Formula & Symmetry & Case & experiment & Theory & Remark & Result \\
\hline
La2S3 & P-3m1 & - & La2S3 (γ, Th3P4-defect structure, I-43d): optical gap 2.8 eV & HSE06 & - & calculated smallest direct gap 3.155 eV \\
orthorhombic Pb$_{2}$Cd$_{3}$SSe$_{4}$ & No. 44 & - & - & HSE06 & - & calculated smallest direct gap 1.772 eV \\
rhombohedral ScSI & No. 166 & - & - & LDA (VWN) & - & calculated smallest direct gap 1.616 eV \\
trigonal In$_{2}$Al$_{4}$AsSb$_{5}$ & No. 156 & on the lattice of Ga2Al4AsSb5 & - & HSE06 & - & calculated smallest direct gap 0.576 eV \\
cubic Cs$_{2}$NaLuBr$_{6}$ & No. 225 & on the lattice of Cs2NaLuCl6 & - & RS-DDH & - & calculated smallest direct gap 6.693 eV \\
trigonal Ga$_{3}$Al$_{3}$TeSe$_{2}$S$_{3}$ & No. 157 & +2% biaxial strain in the (0001) plane, other dimensions held & - & LDA & - & calculated smallest direct gap 1.132 eV \\
rhombohedral GeBiTe$_{3}$ & No. 148 & +4.5% uniaxial strain along [1-100], other dimensions held & - & DD-r2SCANH & - & calculated smallest direct gap 0.767 eV \\
orthorhombic InGaPSb & No. 25 & - & - & r2SCAN+D4 & - & calculated smallest direct gap 0.295 eV \\
trigonal HgO & No. 154 & +2.4% uniaxial strain along [0001] & - & r2SCAN+D3(BJ) & doubtful: two programs disagree under rVV10 & calculated smallest direct gap 1.815 eV \\
SrCaPBr & R3m & - & - & PBEsol & - & calculated smallest direct gap 1.605 eV \\
wurtzite BP & No. 186 & +1.6% uniaxial strain along [11-20], other dimensions held & BP (F-43m): smallest direct gap 4.25 eV (film, photo- and electroreflectance) & CAM-B3LYP & - & calculated smallest direct gap 6.459 eV; strain energy 3.759 meV atom⁻¹; uniaxial tensile stress (negative in compression) 6.785 GPa \\
rhombohedral Ca$_{4}$SeTe$_{3}$ & No. 160 & - & - & HSE06 & - & calculated smallest direct gap 3.539 eV; orientationally averaged effective hole mass (harmonic average) 1.672 m_0 \\
trigonal ZnS & No. 156 & -2% biaxial strain in the (11-20) plane & unstrained ZnS (sphalerite, F-43m): band gap 3.6 eV & HSE06 & - & calculated smallest direct gap 3.440 eV \\
Mg2LaTaO6 & C2/m & - & - & LDA & - & calculated smallest direct gap 3.194 eV \\
HfSi2GeO8 & Cmm2 & - & - & evGW0@r2SCAN & - & calculated smallest direct gap 5.517 eV \\
GaCl2Br & C2/m & - & - & sX-LDA & - & calculated smallest direct gap 4.574 eV \\